First-principles data

Compound & Symmetry & System & Method & Result & experimental value \\
\hline
millerite (NiS) & R3m, No. 160 & - & PBEsol & cell parameter a 9.409 Å; c 3.094 Å & a = 9.616, c = 3.152 Å (millerite) \\
HgCdS2 & P63mc & - & PBEsol & cell parameter a 4.148 Å; c 13.51 Å & - \\
delta-CsPbI3 & Pnma & - & PBEsol & cell parameter a 10.42 Å; unit-cell edge length b 4.761 Å; c 17.65 Å; mass density 5.464 g/cm^3; nearest-neighbor distance averaged over all atoms 3.292 Å; min. internuclear distance 3.077 Å & a = 8.864, b = 12.484, c = 8.578 Å (295 K, diffraction, on the paper's own axes) \\
Sc2InAl2N5 & Cm & - & PBE & cell parameter a 10.25 Å; unit-cell edge length b 3.085 Å; c 7.661 Å; mass density 5.091 g/cm^3; nearest-neighbor distance averaged over all atoms 2.090 Å; lattice angle β of the conventional cell 117.7 deg & - \\
Al2O3 & R3m, No. 160 & - & r2SCAN & cell parameter a 3.002 Å; c 17.32 Å; mass density 3.756 g/cm^3; nearest-neighbor distance averaged over all atoms 1.863 Å; min. internuclear distance 1.734 Å & Al2O3 (R-3c): density 3.9 g/cm³ (Dupont fibre) \\
LuO3Y & P3m1, No. 156 & Hf-on-Y substitution, 1 out of 6 & PBE & cell parameter a 3.613 Å; c 5.794 Å; mean dopant–neighbour distance over the 7 closest atoms 2.178 Å; relative change in volume per atom -0.930 % & - \\
Hf5C2N3 & C2/m & - & r2SCAN & cell parameter a 5.614 Å; unit-cell edge length b 3.236 Å; c 13.31 Å & - \\
CdGeO6SiZn & R3, No. 146 & Al-on-Si substitution, 1 out of 4 & r2SCAN & cell parameter a 4.977 Å; c 14.37 Å; mean dopant–neighbour distance over the 6 closest atoms 1.906 Å; relative change in volume per atom 0.585 % & - \\
Al2As5In3 & Cm, No. 8 & Te-on-As substitution (site 2 of 5), 1 out of 15 & r2SCAN & cell parameter a 14.02 Å; unit-cell edge length b 4.208 Å; c 10.41 Å; mean dopant–neighbour distance over the 4 closest atoms 2.838 Å; relative change in volume per atom 2.726 % & - \\
HfSe3TeZr & P3m1, No. 156 & Bi-on-Te substitution, 1 out of 4 & r2SCAN+D3(BJ) & cell parameter a 3.788 Å; c 12.81 Å; mean dopant–neighbour distance over the 3 closest atoms 3.045 Å; relative change in volume per atom -0.383 % & - \\
CdPbSSe & R3m, No. 160 & - & PBEsol & cell parameter a 4.074 Å; c 19.91 Å; mass density 7.496 g/cm^3; nearest-neighbor distance averaged over all atoms 2.814 Å; min. internuclear distance 2.732 Å & - \\
O8SiSn3 & R-3, No. 148 & - & PBE & cell parameter a 6.972 Å; c 8.909 Å & - \\
hexagonal LaCl3 & P63/m & - & r2SCAN & cell parameter a 7.531 Å; c 4.372 Å; mass density 3.792 g/cm^3; nearest-neighbor distance averaged over all atoms 2.953 Å; min. internuclear distance 2.953 Å & a = 7.48, c = 4.38 Å (Y(OH)3 type), density 3.86 g/cm³ (single crystal) \\
CdS2Zn & P-4m2, No. 115 & Ga-on-Cd substitution, 1 out of 8 & r2SCAN & cell parameter a 3.965 Å; c 5.678 Å; mean dopant–neighbour distance over the 4 closest atoms 2.360 Å; relative change in volume per atom -0.055 % & - \\
chalcopyrite AgGaSe2 & I-42d, No. 122 & - & PBE & cell parameter a 6.046 Å; c 11.27 Å; mass density 5.410 g/cm^3; nearest-neighbor distance averaged over all atoms 2.513 Å; min. internuclear distance 2.462 Å & a = 5.98 Å (chalcopyrite, 300 K), density 5.84 g/cm³ (chalcopyrite, X-ray) \\
Se8TiZr3 & Pmm2, No. 25 & - & PBE+D3(BJ) & cell parameter a 3.681 Å; unit-cell edge length b 10.60 Å; c 7.633 Å; mass density 5.314 g/cm^3; nearest-neighbor distance averaged over all atoms 2.560 Å; average interlayer spacing 7.633 Å & - \\